Compound & Symmetry & Case & Theory & Electron affinity χ [eV] & lab value \\
\hline
Sr₂CuCrO₃S & No. 129 & (100) surface, 9.7 Å film & hybrid DFT (HSE06) & 1.80 & - \\
CaSn₂Se₃ & No. 12 & (010) surface, 19.0 Å film & DFT (r2SCAN) & 4.44 & - \\
CdTe & No. 62 & (100) surface, 14.1 Å film & sX-LDA & 5.04 & CdTe (F-43m): electron affinity 4.28 eV \\
CaZnP & No. 12 & (001) surface, 18.8 Å film & r2SCAN-L & 1.94 & - \\